First-principles data

1. CsCl-type rubidium bromide, (110) facet, 11.5 Å film: PBE0@PBE conduction band minimum below the vacuum level 0.9 eV
2. Na<sub>2</sub>CdCl<sub>4</sub> (Pbam), (010) facet, 5.9 Å film: DFT (PBE) conduction band minimum below the vacuum level 2.9 eV
3. In2NP (P3m1), (11-20) surface, 9.7 Å film: DFT (PBE) γ<sub>surf</sub> 0.4 J m-2
4. Sn<sub>2</sub>Si<sub>3</sub>C<sub>4</sub>Ge (Cm), neutral Ge antisite on the Si site (site 2 of 3), 30-atom cell: AM05 density of states within about 0.4 eV of the Fermi energy 0.159 states/eV per atom
5. TiSnS<sub>3</sub>Se (P3m1), Zr-for-Ti substitution (next to 3 S and 3 Se), 1 in 6: optB86b-vdW (remark: doubtful: it includes the strain energy of another functional's geometry) substitutional energy -0.8 eV
6. B2 PdIn, Fe-for-In substitution, 1 in 16: MACE-MPA-0 (machine-learned potential) substitutional energy 1.2 eV
7. TaW<sub>2</sub>Mo<sub>2</sub> (Fmm2): EAM (force field) G<sub>VRH</sub> 121.5 GPa, Young's modulus (Voigt–Reuss–Hill average) 316.6 GPa
8. CsCdI3 (Pm-3m): DFT (r2SCAN) largest normal-mode wavenumber at the simulation cell's Brillouin-zone center 132.0 cm^-1
9. Al<sub>6</sub>P<sub>3</sub>As<sub>2</sub>Sb (C2), neutral P antisite on the As site, 36-atom cell: HSE06@PBE theoretical maximum bandgap in the neighbourhood of the Fermi energy 1.640 eV, theoretical E<sub>gap</sub> (HOMO-LUMO) 1.640 eV
10. ZrPtGe<sub>2</sub> (Pmn2<sub>1</sub>), (010) facet, 12.4 Å film: DFT (PBE) (remark: doubtful: it includes the strain energy of another functional's geometry) γ<sub>surf</sub> 1.1 J m-2
11. Ga<sub>8</sub>Se<sub>7</sub>S, neutral Se vacancy (site 1 of 3) in a sheet, 32-atom cell: DFT (PBEsol) ionization energy 5.5 eV
12. lime (calcia): DFT-LDA formation enthalpy -3.3 eV/atom; vs lab value: formation enthalpy = -635.09 kJ/mol (lime, 298 K, calorimetry)
13. θ-Al2O3 (C2/m), (100) surface, 5.8 Å film: DFT (r2SCAN) ionization energy 7.3 eV
14. MgZnO<sub>2</sub> (P3m1), (11-20) facet, 8.2 Å film: SevenNet-0+D3(BJ) (machine-learned potential) γ<sub>surf</sub> 1.5 J m-2
15. Rh<sub>3</sub>Si<sub>2</sub> (P-3m1), neutral He interstitial defect, under -1% of biaxial strain in the (0001) plane, 30-atom cell, Si-rich: DFT (PBEsol) formation energy E<sub>f</sub> 2.0 eV
16. L12 Fe<sub>3</sub>Pt, (111) facet, 4.2 Å film: DFT (PBEsol) γ<sub>surf</sub> 2.2 J m-2
17. CrOCl (chromium(III) oxide chloride) (Pmmn), sheet, 1 layer: rVV10 average electron effective mass 1.08 m_e
18. ilmenite-type NaNbO3 (R-3), (10-11) surface, 17.7 Å film: DFT (PBEsol) ionization energy 6.5 eV
19. hexagonal close-packed metallic lithium, neutral vacancy, 48-atom cell, from the pure elements: DFT-LDA (remark: doubtful: it includes the strain energy of another functional's geometry) formation energy E<sub>f</sub> 0.6 eV; vs lab value: Li (Im-3m): vacancy formation energy = 0.48 eV (high end of differing experimental values)
20. B2 HfRu (Pm-3m): vdW-DF-cx formation enthalpy -0.8 eV/atom; vs lab value: formation enthalpy = -183.6 kJ/mol (calorimetry)
21. AlIn (P4/mmm), Zn-for-In substitution, 1 in 16: DFT (r2SCAN) density of states within about 0.4 eV of the Fermi energy 0.415 states/eV per atom
22. CaZn<sub>2</sub>Sb<sub>2</sub> (P-3m1), S-for-Sb substitution, 1 in 12: DFT (PBEsol) lattice parameter a 4.439 Å, c-axis length 7.168 Å, average distance from the dopant site to its 4 nearest neighbors 2.599 Å, volumetric strain based on volume per atom -1.454 %
23. HfAgGa<sub>2</sub> (P4/mmm), neutral Hf antisite on the Ga site, 32-atom cell, from the pure elements: r2SCAN+rVV10 (remark: doubtful: it includes the strain energy of another functional's geometry) formation energy E<sub>f</sub> 0.9 eV
24. SnPS3 (R-3), sheet, 1 layer: DFT-LDA average electron effective mass 0.81 m_e
25. TiMoN2 (P-6m2): DFT (PBEsol) lattice parameter a 3.495 Å, c-axis length 4.218 Å, ρ<sub>calc</sub> 6.395 g/cm3, ⟨d<sub>NN</sub>⟩ 2.018 Å, smallest interatomic separation 2.018 Å
26. antifluorite potassium monoxide, (110) facet, 9.0 Å film: PBE+D3(BJ) conduction band minimum below the vacuum level 1.4 eV
27. alpha-chromium metal, (001) facet, 8.5 Å film: rev-vdW-DF2 (remark: doubtful) workfunction 4.4 eV; vs lab value: Cr (α, bcc, Im-3m): work function = 4.5 eV
28. Al<sub>2</sub>PAs (P-4m2), Ti-for-Al substitution (next to 4 P), 1 in 16: hybrid DFT (HSE06) (remark: doubtful) theoretical maximum bandgap in the neighbourhood of the Fermi energy 1.622 eV
29. In2AlGaO6 (Cm): DFT (PBEsol) average electron effective mass 0.22 m_e
30. CaAg (R-3m): WC density of states within about 0.4 eV of the Fermi energy 0.681 states/eV per atom
31. w-boron nitride (P6<sub>3</sub>mc), C-for-N substitution, 1 in 18: DFT (r2SCAN) lattice parameter a 2.552 Å, c-axis length 4.228 Å, average distance from the dopant site to its 4 nearest neighbors 1.580 Å, volumetric strain based on volume per atom 0.843 %
32. CaCuO2 (P4/mmm), neutral Cu vacancy, 32-atom cell: DFT (r2SCAN) mean radial displacement of the defect's first coordination shell (positive outward) 0.117 Å, maximum host-atom displacement Δr<sub>max</sub> 0.117 Å